Simulation summary

tantalum tetrachloride (TaCl4) [#12] | HSE06, corrected for spin-orbit coupling | formation energy -1.44 eV per atom; vs observed: formation enthalpy = -705 kJ/mol (monoclinic, 298 K)
uranium tetraboride (UB4) [#127] | rev-vdW-DF2 | formation energy -0.51 eV per atom; vs observed: formation enthalpy = -245.7 kJ/mol (298 K)
bismuth telluride iodide (BiTeI) [#156] | MS2 | formation energy -0.33 eV per atom; vs observed: formation enthalpy = -82.58 kJ/mol (298 K, EMF data of Aliev and Babanly 2008)
rock-salt thorium mononitride | optB86b-vdW | formation energy -1.75 eV per atom; vs observed: formation enthalpy = -391.2 kJ/mol (298.15 K, National Bureau of Standards selected value)
chalcopyrite CuGaSe2 [I-42d] | vdW-DF-cx | formation energy -0.43 eV per atom; vs observed: formation enthalpy = -316.6 kJ/mol
RbInS2 [#15] | hybrid DFT (HSE06) | formation energy -1.08 eV per atom
tetragonal potassium azide | DFT (PBEsol) | formation energy -0.21 eV per atom; vs observed: formation enthalpy = -0.33 kcal/mol
B1 calcium selenide | revTPSS | formation energy -2.16 eV per atom; vs observed: formation enthalpy = -368.2 kJ/mol, or -1.908 eV/atom (single crystal, 298 K)
thallous chloride (TlCl) [#221] | vdW-DF3-opt2 | formation energy -1.13 eV per atom; vs observed: formation enthalpy = -204.1 kJ/mol (298 K)
lawsonite (CaAl2Si2O7(OH)2·H2O) [#63] | revPBE | formation energy -2.19 eV per atom; vs observed: formation enthalpy = -4858.5 kJ/mol for CaAl2Si2O8(H2O)2 (lawsonite)
half-Heusler yttrium platinum antimonide | r2SCAN, corrected for spin-orbit coupling | formation energy -1.34 eV per atom
downeyite (selenium(IV) oxide) | DFT (r2SCAN) | formation energy -0.70 eV per atom; vs observed: formation enthalpy = -0.77853 eV/atom (298 K)
RbPSe6 [#29] | BEEF-vdW | formation energy -0.36 eV per atom
lithium azide (LiN3) [#12] | vdW-DF3-opt2 | formation energy -0.24 eV per atom; vs observed: formation enthalpy = 10.8 kJ/mol, or 0.028 eV/atom (298 K)
NbSbO4 [Pna21] | DFT (r2SCAN) | formation energy -2.30 eV per atom
Pd3Si [Pnma] | HSE06+D3 | formation energy -0.79 eV per atom; vs observed: formation enthalpy = -253 kJ/mol (298 K)
cesium bismuth bromide (Cs3Bi2Br9) [#164] | B3LYP | formation energy -1.39 eV per atom
carobbiite (potassium fluoride) | PET-MAD (a learned potential that was trained on r2SCAN), at its own relaxed structure and not DFT's | formation energy -2.96 eV per atom; vs observed: formation enthalpy = -567.3 kJ/mol (298 K)
CdSb-type zinc monoantimonide | revPBE | formation energy -0.04 eV per atom; vs observed: formation enthalpy = -4.552 kcal/mol (298 K)
CsTmZnTe3 [#63] | DFT (PBEsol) | formation energy -1.07 eV per atom
L12 FePt3 [Pm-3m] | BLYP | formation energy -0.21 eV per atom; vs observed: formation enthalpy = -82.78 kJ/mol (high-temperature direct synthesis calorimetry)
α-aluminium hydride | PET-OMATPES (a learned potential that was trained on r2SCAN), at its own relaxed structure and not DFT's | formation energy -0.08 eV per atom; vs observed: formation enthalpy = -12 kJ/mol (298 K, calorimetry)
LiAlSi2O6 [C2/c] | DFT (r2SCAN) | formation energy -3.03 eV per atom; vs observed: formation enthalpy = -3.166 eV/atom (α-spodumene)
Tl2TeI6 [#14] | rev-vdW-DF2 | formation energy -0.38 eV per atom